Within GFN1-xTB (tight binding), wurtzite InP in P63mc, hexagonal (-2.4% biaxial strain parallel to (11-20)) is found to have a volume of 26.0 Å³ per atom. Measurements on unstrained InP (F-43m) find a volume of 25.03 Å³/atom (diffraction).
Within TPSS, Be5Pd in F-43m is found to have a volume of 8.9 Å³ per atom.
alpha-V2O5 (-1.5% biaxial strain parallel to (100)) was studied in MS1, where its volume equals 12.7 Å³ per atom. Experimentally, unstrained V2O5 (Pmmn) has a volume of 12.65 Å³/atom (diffraction).
rhombohedral CaAl4As4Se in R3m, rhombohedral was studied in DFT (LDA), where its volume equals 24.2 Å³ per atom.
InGaAl2P4 in Amm2 (-0.5% biaxial strain in the (001) plane) was studied in PET-OMAD-S (machine-learned potential), where its volume equals 21.4 Å³ per atom.
monoclinic Hf2ZrS6 in Cm, monoclinic was studied in DFT-PBEsol, where its volume equals 21.8 Å³ per atom.
Within r²SCAN+SOC, rhombohedral Ga2Al3P2Sb3 in R3m, rhombohedral (at p = 6 GPa) is found to have a volume of 23.5 Å³ per atom.
Within optB88-vdW, BaTiN2 in I-42d is found to have a volume of 17.5 Å³ per atom.
Within vdW-DF-cx, cubic Hf2CrPd in Fm-3m, cubic is found to have a volume of 16.6 Å³ per atom.
Na2SnCl6 in P-31m was studied in DFT-r2SCAN, where its volume equals 25.2 Å³ per atom.
hexagonal Ti4GeSiC2 in P-6m2, hexagonal was studied in DFT-r2SCAN, where its volume equals 13.1 Å³ per atom.
orthorhombic GaAl2NP2 in Imm2, orthorhombic (at p = 1.5 GPa) was studied in vdW-DF2, where its volume equals 17.7 Å³ per atom.
tetragonal LiCo2P2 in I4/mmm, tetragonal was studied in DFT-r2SCAN, where its volume equals 12.2 Å³ per atom.
Within Stillinger-Weber (force field), tetragonal CdZn2STe2 in I-4m2, tetragonal (uniaxial strain ∥ [001]: +1.5%) is found to have a volume of 27.1 Å³ per atom.
Within HISS, trigonal Cs2PbF6 in P-3m1, trigonal is found to have a volume of 20.4 Å³ per atom.
monoclinic CdHgZn4S4Se2 in Cm, monoclinic was studied in DFT-PBEsol, where its volume equals 21.9 Å³ per atom.